Simulation summary

chalcopyrite GaLiSe2
functional: PBEsol
mean atomic volume: 23.3 Å^3/atom
experiment: GaLiSe2 (Pna21): volume = 22.98 Å³/atom (diffraction)

WTiO4 (P21)
functional: PBEsol
mean atomic volume: 9.8 Å^3/atom

Ga5AgCa2 (Cmcm, No. 63)
functional: PET-MAD-S 1.6 (machine-learned potential)
mean atomic volume: 20.6 Å^3/atom

In2Ga2AlN5 (C2)
functional: PBEsol
mean atomic volume: 12.7 Å^3/atom

CaZnGe (P-6m2)
functional: MACE-MPA-0 (machine-learned potential)
mean atomic volume: 22.2 Å^3/atom

PdF4 (I41md, No. 109)
functional: SCAN+rVV10
mean atomic volume: 12.1 Å^3/atom
experiment: PdF4 (Fdd2): volume = 12.57 Å³/atom (diffraction)

AlNiCoZrLu (Pmm2, No. 25)
functional: MACE-MPA-0 (machine-learned potential)
mean atomic volume: 16.8 Å^3/atom

Ni2La2Ca (Cmmm, No. 65)
functional: N12
mean atomic volume: 26.3 Å^3/atom

Fe2CaSi2 (Fmmm, No. 69)
functional: PET-OMat-S (machine-learned potential)
mean atomic volume: 15.4 Å^3/atom

Hf3ZrCo4Ni4In4 (P-43m)
functional: HSE06
mean atomic volume: 15.6 Å^3/atom

As4Te3 (C2/m)
functional: PBEsol
mean atomic volume: 25.0 Å^3/atom

alpha-SnO (P4/nmm, No. 129)
functional: r²SCAN+D3(BJ)
mean atomic volume: 17.2 Å^3/atom
experiment: volume = 17.46 Å³/atom (diffraction)

Ni3Co (Imm2, No. 44)
functional: r2SCAN
mean atomic volume: 10.6 Å^3/atom

CuKS (Pnma, No. 62)
functional: HSE06
mean atomic volume: 30.3 Å^3/atom

InZnLaMg (F-43m, No. 216)
functional: PBEsol
mean atomic volume: 23.7 Å^3/atom

Sc2Se (Pnma)
functional: r2SCAN
mean atomic volume: 20.5 Å^3/atom

SeS7 (P1, No. 1)
functional: r²SCAN+D3(BJ)
mean atomic volume: 25.1 Å^3/atom

CoBa2B2O6 (C2/m, No. 12)
functional: PBEsol
remark: not the ground state
mean atomic volume: 12.2 Å^3/atom

HfZr2Sc3CoBi2 (Amm2)
functional: HSE06
mean atomic volume: 21.9 Å^3/atom

fluorite-type MgF2 (Fm-3m)
functional: r2SCAN
mean atomic volume: 9.8 Å^3/atom
experiment: MgF2 (P42/mnm): volume = 10.88 Å³/atom (diffraction)

LiLaAu2Zn2 (C2/m)
functional: PBEsol
mean atomic volume: 19.2 Å^3/atom

VHf2CN2 (P3m1, No. 156)
functional: PBEsol
mean atomic volume: 10.7 Å^3/atom

VScLaAsO8 (I-4m2, No. 119)
functional: r2SCAN
mean atomic volume: 13.4 Å^3/atom

Zr2Ta2WC5 (C2/m)
functional: PBEsol
mean atomic volume: 11.4 Å^3/atom